DFT results

InGa3Se3S (P3m1), -2.4% biaxial strain in the (0001) plane, other dimensions held by PBE+D3(BJ) → strain energy E_s 10.94 meV/atom, ⟨σ_∥⟩ (tension positive) -2.971 GPa
sinoite (disilicon dinitride oxide) by PBE → m_e* 0.45 mₑ
tetragonal C₄EuIr₄ (P4₂/nmc) by PBE+U → maximum local spin moment 6.720 μ_B
α-silicon nitride (P31c), (0001) plane strained biaxially by -1.2% by GFN1-xTB (tight binding) → calculated bandgap energy 4.99 eV [experiment: unstrained Si3N4 (P31c): optical gap = 5.6 eV (powder, diffuse reflectance edge)]
monoclinic ordered In₀.₈₇₅Ga₀.₁₂₅P₀.₇₅As₀.₂₅ (Pm) by LDA → unit-cell parameter a 7.126 Å, lattice constant b 4.119 Å, lattice parameter c 13.64 Å, density 5.093 g cm⁻³, avg. NN distance r_NN 2.484 Å, interaxial angle β in the conventional cell 99.99 °
monoclinic NbO₅Ta (Pm), -1.5% axial strain in the [001] direction by vdW-DF-cx → m_e* 0.68 mₑ
cubic bismuth antimonide (Fm3̄m) by rSCAN (remark: doubtful: it includes the strain energy of another functional's geometry) → heat of formation 0.07 eV atom⁻¹
cubic InZr (Pm3̄m) by PBEsol → atomic volume 21.5 Å³/atom
Se₄SnTi, 2D sheet, isotropic in-plane strain of +1% by PBE → work function Φ 5.85 eV
spinel magnesium gallate, +4.5% biaxial (001) strain at constant perpendicular cell length by PW91 → calculated direct band gap 2.945 eV
orthorhombic tin monoxide (Cmce) by LDA (remark: doubtful: it includes the strain energy of another functional's geometry) → heat of formation -1.44 eV atom⁻¹ [experiment: SnO (P4/nmm): formation enthalpy = -286 kJ/mol, or -1.482 eV/atom (298 K)]
cubic ordered InSe₀.₇₅S₀.₂₅ (Pm3̄m), +3% axial strain in the [111] direction by r2SCAN → atomic volume 24.7 Å³/atom